{"compound": "C10H8N6", "space_group": "P21", "measured": "a = 5.541, b = 8.931, c = 10.292 Å (single crystal, 172 K, single-crystal X-ray diffraction, on the paper's own axes)", "method": "HSE06+D3", "lattice constant a [Å]": 5.498, "lattice constant b [Å]": 8.990, "lattice constant c [Å]": 10.23, "density [g/cm³]": 1.397, "mean distance to the nearest neighbour [Å]": 1.162, "β of the conventional cell [°]": 93.69}
{"compound": "Sc4Sb2PSe", "space_group": "P4/mmm", "method": "r2SCAN meta-GGA", "lattice constant a [Å]": 5.652, "lattice constant c [Å]": 5.659, "density [g/cm³]": 4.898, "mean distance to the nearest neighbour [Å]": 2.826}
{"compound": "Co7Ga3", "space_group": "C2/m", "method": "DFT (PBEsol)", "lattice constant a [Å]": 11.63, "lattice constant b [Å]": 4.030, "lattice constant c [Å]": 4.882, "density [g/cm³]": 9.291, "mean distance to the nearest neighbour [Å]": 2.387, "β of the conventional cell [°]": 103.8}
{"compound": "ordered RbCuS0.5Te0.5", "space_group": "Amm2", "method": "HSE06 hybrid DFT", "lattice constant a [Å]": 5.193, "lattice constant b [Å]": 5.307, "lattice constant c [Å]": 15.41, "density [g/cm³]": 3.579, "mean distance to the nearest neighbour [Å]": 2.646}
{"compound": "Si2C3", "space_group": "R3m", "system": "pressure: 6 GPa", "method": "r2SCAN+rVV10", "lattice constant a [Å]": 2.786, "mean distance to the nearest neighbour [Å]": 1.719, "shortest distance from C to its first shell of neighbours [Å]": 1.536, "longest distance from C to its first shell of neighbours [Å]": 1.879}
{"compound": "Sb4Se3", "space_group": "R-3m", "method": "rev-vdW-DF2", "lattice constant a [Å]": 4.166, "lattice constant c [Å]": 39.44, "density [g/cm³]": 6.083, "mean distance to the nearest neighbour [Å]": 2.886, "shortest distance from Sb to its first shell of neighbours [Å]": 2.847, "longest distance from Sb to its first shell of neighbours [Å]": 3.016}
{"compound": "NbTe2", "space_group": "P63/mmc", "system": "-1% isotropic strain within the (0001) plane", "measured": "unstrained NbTe2 (hexagonal): density = 7.6 g/cm³ (298 K)", "method": "r2SCAN+D3(BJ)", "lattice constant a [Å]": 3.656, "lattice constant c [Å]": 27.22, "density [g/cm³]": 7.338, "mean distance to the nearest neighbour [Å]": 2.789, "shortest distance from Te to its first shell of neighbours [Å]": 2.785, "longest distance from Te to its first shell of neighbours [Å]": 2.792}
{"compound": "Pt4Zr2HfSb4", "space_group": "I-42m", "method": "HSE06 hybrid DFT", "lattice constant a [Å]": 6.337, "lattice constant c [Å]": 12.48, "density [g/cm³]": 10.79, "mean distance to the nearest neighbour [Å]": 2.693}
{"compound": "Co2RhIr3Ru4", "space_group": "C2", "method": "DFT (PBEsol)", "lattice constant a [Å]": 4.570, "lattice constant b [Å]": 13.15, "lattice constant c [Å]": 4.570, "density [g/cm³]": 15.37, "mean distance to the nearest neighbour [Å]": 2.533, "β of the conventional cell [°]": 109.0}
{"compound": "trigonal Se", "measured": "a = 4.36 Å (hexagonal, 298 K)", "method": "r2SCAN+D3(BJ)", "remark": "doubtful", "lattice constant a [Å]": 4.318}
{"compound": "Bi2Ba2O5", "space_group": "P21/c", "system": "pressure: 1.5 GPa", "measured": "Bi2Ba2O5 (P21/c): a = 7.341, b = 7.579, c = 6.072 Å (synchrotron X-ray and neutron powder diffraction, on the paper's own axes)", "method": "r2SCAN meta-GGA", "lattice constant a [Å]": 7.324, "lattice constant b [Å]": 7.541, "lattice constant c [Å]": 6.052, "density [g/cm³]": 7.806, "mean distance to the nearest neighbour [Å]": 2.205, "shortest distance from O to its first shell of neighbours [Å]": 2.068}
{"compound": "C32H16O6", "space_group": "P21/c", "system": "pressure: 1 GPa", "method": "r2SCAN+D3(BJ)", "lattice constant a [Å]": 7.268, "lattice constant b [Å]": 6.931, "lattice constant c [Å]": 20.59, "density [g/cm³]": 1.629, "mean distance to the nearest neighbour [Å]": 1.179, "shortest distance from C to its first shell of neighbours [Å]": 1.078}
{"compound": "GaB4NP4", "space_group": "R3m", "method": "r2SCAN meta-GGA", "lattice constant a [Å]": 3.210, "lattice constant c [Å]": 40.31, "density [g/cm³]": 3.474, "mean distance to the nearest neighbour [Å]": 1.901}
{"compound": "Al3AgTi", "space_group": "P3m1", "system": "pressure: 10 GPa", "method": "r2SCAN meta-GGA", "lattice constant a [Å]": 4.205, "lattice constant c [Å]": 5.391, "density [g/cm³]": 4.760, "mean distance to the nearest neighbour [Å]": 2.554, "shortest distance from Al to its first shell of neighbours [Å]": 2.502, "longest distance from Al to its first shell of neighbours [Å]": 3.014}
{"compound": "Bi2Ca4SrO2", "space_group": "Pmm2", "method": "r2SCAN meta-GGA", "lattice constant a [Å]": 4.797, "lattice constant b [Å]": 4.925, "lattice constant c [Å]": 9.613, "density [g/cm³]": 5.103, "mean distance to the nearest neighbour [Å]": 2.586}
{"compound": "fcc Ar", "system": "pressure: 6 GPa", "measured": "Ar (fcc, Fm-3m) at ambient pressure: a = 5.3 Å; Ar (solid, Fm-3m) at ambient pressure: density = 1.77 g/cm³ (solid)", "method": "HSE06+D3", "lattice constant a [Å]": 4.654, "density [g/cm³]": 2.632, "mean distance to the nearest neighbour [Å]": 3.291, "shortest distance from Ar to its first shell of neighbours [Å]": 3.291, "longest distance from Ar to its first shell of neighbours [Å]": 3.291, "change in volume [%]": -40.74}
{"compound": "Li9Mg2CdO3", "space_group": "P-3m1", "method": "r2SCAN meta-GGA", "remark": "doubtful", "lattice constant a [Å]": 5.770, "lattice constant c [Å]": 7.057, "mean distance from the Cd site to its 12 nearest neighbours [Å]": 2.856}
{"compound": "C18H15NO2", "space_group": "P21", "measured": "a = 10.494, b = 6.123, c = 10.705 Å (single crystal, 193 K, single-crystal XRD, on the paper's own axes)", "method": "HSE06+D3", "lattice constant a [Å]": 10.44, "lattice constant b [Å]": 6.073, "lattice constant c [Å]": 10.63, "density [g/cm³]": 1.370, "mean distance to the nearest neighbour [Å]": 1.164, "β of the conventional cell [°]": 94.16}
{"compound": "CuScBaTe2Se", "space_group": "Cmc21", "method": "r2SCAN meta-GGA", "lattice constant a [Å]": 4.227, "lattice constant b [Å]": 14.60, "lattice constant c [Å]": 10.97, "density [g/cm³]": 5.693, "mean distance to the nearest neighbour [Å]": 2.695}
{"compound": "C18H10Cl2N2O4", "space_group": "P21/c", "system": "at 6 GPa", "method": "r2SCAN+D3(BJ)", "remark": "doubtful", "lattice constant a [Å]": 11.86, "lattice constant b [Å]": 3.284, "lattice constant c [Å]": 16.99, "mean distance to the nearest neighbour [Å]": 1.197}
{"compound": "MoNb4Ge3", "space_group": "I4/mcm", "method": "r2SCAN meta-GGA", "lattice constant a [Å]": 10.12, "lattice constant c [Å]": 5.096, "density [g/cm³]": 8.729, "mean distance to the nearest neighbour [Å]": 2.647}
{"compound": "In2CuNiRh", "space_group": "P3m1", "system": "pressure: 3 GPa", "method": "DFT (PBEsol)", "lattice constant a [Å]": 4.236, "lattice constant c [Å]": 5.153, "density [g/cm³]": 9.430, "mean distance to the nearest neighbour [Å]": 2.512, "mean distance from the In site to its first shell of neighbours [Å]": 2.690}
{"compound": "Sc2GeTe4", "space_group": "C2/m", "method": "HSE06 hybrid DFT", "lattice constant a [Å]": 15.51, "lattice constant b [Å]": 4.154, "lattice constant c [Å]": 7.231, "density [g/cm³]": 5.337, "mean distance to the nearest neighbour [Å]": 2.914, "β of the conventional cell [°]": 116.0}
{"compound": "ordered CdS0.8Se0.2", "space_group": "I4/m", "system": "uniaxially strained by -2% along [001]", "method": "r2SCAN meta-GGA", "lattice constant a [Å]": 8.757, "lattice constant c [Å]": 5.402, "density [g/cm³]": 6.167, "mean distance to the nearest neighbour [Å]": 2.701, "shortest distance from S to its first shell of neighbours [Å]": 2.701, "longest distance from S to its first shell of neighbours [Å]": 2.782}